DFT results

* 2H-WS2, sheet, 2 layers: rev-vdW-DF2 ionization energy 5.55 eV; vs measured: WS2 (R3m): ionisation energy 5.74 eV (film, 1 layer)